Computed values

Compound; Space group; Case; experiment; Theory; Calculated energy gap [eV]
orthorhombic Mg₂AsN₃; Cmc2₁, No. 36; -; -; r²SCAN+rVV10; 3.26
Zn35FeO36; P3m1; -; -; DFT-HSE06; 0.00
CsTl3Bi2; C2/m; -; -; r²SCAN+rVV10; 0.00
monoclinic CsSb₂O₄(PO₄); C2/m, No. 12; -; -; DD-r²SCANH with spin-orbit coupling; 6.39
sphalerite-type CdTe; -; -; band gap 1.44 eV (cubic, direct); DD-RSH-CAM with spin-orbit coupling; 1.67
Ca2Al2O5; Ima2; -; -; DFT-HSE06; 5.34
Ba2GeTe2S2; P21/m; -; -; DFT-HSE06; 1.61
orthorhombic Cs₂Ag₂ZrTe₄; C222, No. 21; -; -; DFT-HSE06; 1.98
orthorhombic CsAlSiO₄; Pnma, No. 62; -; -; DFT-r2SCAN; 5.30
monoclinic Ge₁₆O; C2, No. 5; spin-paired calculation; -; DFT-r2SCAN; 0.07
triclinic Ga₂₇As₂₅N₂; P1, No. 1; -; -; DFT-r2SCAN; 0.46
orthorhombic Sc₄O₄Se₃; Amm2, No. 38; -; -; DFT-HSE06; 1.37
γ-In₂Se₃; -; -; band gap 2.0 eV (γ, approximate); DFT-HSE06; 1.95
BiTaO4; Pnna; start: r²SCAN; BiTaO4 (phase not stated): band gap 2.7 eV; GW (G₀W₀@r²SCAN); 4.62
monoclinic Sr₃TeO₆; P2₁/c, No. 14; -; -; DFT-HSE06; 5.15
trigonal SrMg₂As₂; P3̄m1, No. 164; -; -; DFT-HSE06; 1.95
triclinic Fe₃Zn₂; P1̄, No. 2; -; -; DFT-r2SCAN; 0.00
monoclinic Na₂Zn₃SnAs₄; Cm, No. 8; -; -; DFT-HSE06; 0.27
tetragonal MgZn₃Te₄; I4̄2m, No. 121; -; MgZn3Te4 (alloy, F-43m): band gap 2.4 eV (UV-vis-NIR transmittance); DD-RSH-CAM with spin-orbit coupling; 2.61
Sc4GeTe3; Cmmm; -; -; DFT-HSE06; 0.00
Ba3B2N4; P212121; -; -; DFT-HSE06; 3.59
Rh3Pb2Sb; P6/mmm; -; -; DFT-r2SCAN; 0.00
orthorhombic K₂AsH; Cmcm, No. 63; -; -; G0W0 with spin-orbit coupling; 2.64
orthorhombic CaHfO₃; -; -; -; DD-r²SCANH with spin-orbit coupling; 7.19